| Compound | Space group | Case | Functional | Remark | Mean atomic volume [Å³ per atom] | observed |
|---|---|---|---|---|---|---|
| Rb5Cl4I | P4/mmm | under 1 GPa | DFT-PBE | - | 36.6 | - |
| Mg7S4Se3 | R3m | - | DFT-PBEsol | - | 24.0 | - |
| Nb5O12 | C2 | (100) in-plane biaxial strain of +1.6% | DFT-PBE | - | 17.3 | - |
| Sn2WReS8 | Pmm2 | - | DFT (LDA) | doubtful: the cells may differ in a second way, such as a distortion that only some of them made, so their differences needn't come from the stated change | 19.4 | - |
| CuAu-type NiPt | - | ferromagnetic (001) sheets with alternating magnetization | DFT-PBEsol | - | 12.7 | - |
| TiGeSi | F222 | - | DFT-PBE | - | 15.3 | - |
| AgInBi | Imm2 | ε_[010] = -1%, uniaxial | PBE+D3(BJ) | - | 24.3 | - |
| dhcp silver | - | ε_[1-100] = +1.5%, uniaxial | EAM (force field) | - | 17.1 | unstrained Ag (P63/mmc): volume 18.04 Å³/atom (diffraction) |
| Ruddlesden-Popper Sr2HfO4 | I4/mmm | ε_[100] = -2%, uniaxial | DFT-PBE | - | 15.3 | - |
| silica (SiO2) | C2 | (001) in-plane biaxial strain of +1.5% | BKS (force field) | - | 17.9 | unstrained SiO2 (P3221): volume 12.56 Å³/atom (diffraction) |
| GeSb2S4 | R-3m | (0001) in-plane biaxial strain of +0.5% | DFT (LDA) | doubtful: it relaxed to a cell whose proportions differ from the given one's by over 8% | 21.0 | - |
| CSi3 | P21/m | - | DFT-PBE | - | 15.2 | - |
| CuAl | P-6m2 | ε_[0001] = -2.25%, uniaxial | DFT-PBE | - | 13.6 | unstrained CuAl (C2/m): volume 14.03 Å³/atom (diffraction) |
| RbCuMnN2 | P-4m2 | under 4.5 GPa | DFT-PBE | - | 15.7 | - |
| Pt3IrGe2Si2 | Pm | - | DFT-PBEsol | - | 15.3 | - |
| Hf4Ni3P8 | P-4m2 | - | DFT-PBE | - | 14.9 | - |
| Cs2PbSnI6 | Pmc2_1 | (001) in-plane biaxial strain of +1.5% | PET-OMAD-S+D3(BJ) (machine-learned potential) | - | 40.2 | - |
| pyrochlore Hg2Nb2O7 | - | (001) in-plane biaxial strain of -0.5% | DFT-PBEsol | - | 12.9 | - |
| WMo2Si6 | C222 | (001) in-plane biaxial strain of -3% | PET-MAD-S 1.6 (machine-learned potential) | - | 12.7 | - |
| CoPt2Cu2 | R3m | ε_[11-20] = -1.5%, uniaxial | EAM (force field) | - | 12.5 | - |
| HZO (HfZrO4) | P-4m2 | (001) in-plane biaxial strain of -1% | PET-OMat-S (machine-learned potential) | - | 11.2 | - |
| Au4N3F3 | C2 | - | PBE+D4 | - | 14.7 | - |
| lithium iron(III) oxide (LiFeO2) | I4_1/amd | - | DFT-PBEsol | - | 8.9 | - |
| NbAg7 | Im-3m | - | PET-MAD-S 1.6 (machine-learned potential) | - | 17.6 | - |
| tantalum diarsenide (TaAs2) | I4/mmm | - | DFT-PBE | - | 16.9 | - |
| MgZnO2 | Cm | +2% biaxial strain in the (010) plane | DFT (LDA) | - | 11.9 | - |
| rutile vanadium dioxide | - | - | SevenNet-l3i5 (machine-learned potential) | doubtful: it relaxed to a cell whose proportions differ from the given one's by over 8% | 10.3 | volume 9.77 Å³/atom (diffraction) |
| Al2PAs | Cm | - | DFT-PBE | - | 22.2 | - |
| Sc5GaN6 | P2/m | - | RPBE | - | 11.5 | - |
| Ru4CSi3 | R3 | - | DFT-PBE | - | 12.8 | - |
| IrPtSi2 | Pmn2_1 | ε_[100] = -0.5%, uniaxial | DFT-r2SCAN | - | 14.6 | - |
| ZrHfN2 | Pmmn | ε_[010] = -2.25%, uniaxial | PET-OMat-S (machine-learned potential) | - | 11.8 | - |